Computed values

formula & symmetry & case & theory & result & experiment \\
\hline
ordered ZnSe0.6Te0.4 & Imm2, #44 & - & Stillinger-Weber (force field) & softest optical mode frequency at q = 0 (negative if unstable) 61.53 cm⁻¹ & - \\
HgAl2PbBr4 & C2/m, #12 & in the HgTl2PbBr4 lattice & DFT (PBEsol) & computed VBM–CBM gap 0.0 eV & - \\
caesium niobate & P4mm, #99 & - & HSE06 hybrid DFT & computed smallest direct gap 3.929 eV & - \\
C11b Ti2Pd & - & uniaxial [100] strain of -1.5% & r2SCAN meta-GGA & c 10.03 Å; mass per unit volume 7.054 g/cm3; average nearest-neighbour interatomic distance 2.730 Å; distance from palladium to the closest atom in its first coordination shell 2.730 Å; d_max from Pd to its first coordination shell 2.730 Å; mean transverse strain ε_trans 0.555 % & unstrained Ti2Pd (I4/mmm): a = 3.09, c = 10.054 Å (X-ray powder diffraction) \\